DFT results

We ran HSE06@PBE on the (11-20) face of AlGa2As3 (#156) (6.0 Å thick) and found that its calculated smallest direct gap is 1.267 eV.
We ran HSE06@PBE on tantalum pentoxide (Ta2O5) (#59) and found that its calculated smallest direct gap is 4.545 eV. In experiments on Ta2O5 (Amm2), the band gap is 4.0 eV (powder, diffuse reflectance).
When the (010) surface of SnGe4Si (Imm2) (8.2 Å film, hydrogen-capped) is calculated with hybrid DFT (HSE06), the calculated smallest direct gap is 1.517 eV.
When ferroelectric orthorhombic hafnium oxide is calculated with DFT (LDA), the calculated smallest direct gap is 4.399 eV. In experiments on HfO2 (monoclinic, P21/c), the smallest direct gap is 5.61 eV (powder, 300 K, diffuse reflectance).
We ran HSE06@PBE on the (110) face of alpha-cristobalite silica (10.5 Å thick) and found that its calculated smallest direct gap is 4.473 eV. Experiment gives bulk SiO2 (P42/mnm) an optical gap of 8.75 eV (single crystal, 290 K, optical absorption threshold).
When the (010) face of ordered AlP0.4As0.6 (#8) (4.0 Å thick) is calculated with HSE03, the calculated smallest direct gap is 2.747 eV.
We ran hybrid DFT (HSE06) on the (11-20) face of AlB3N4 (#156) (5.4 Å thick) and found that its calculated smallest direct gap is 3.829 eV.
When the (001) face of SnOS (#198) (8.6 Å thick) is calculated with DFT (LDA), the calculated smallest direct gap is 0.648 eV.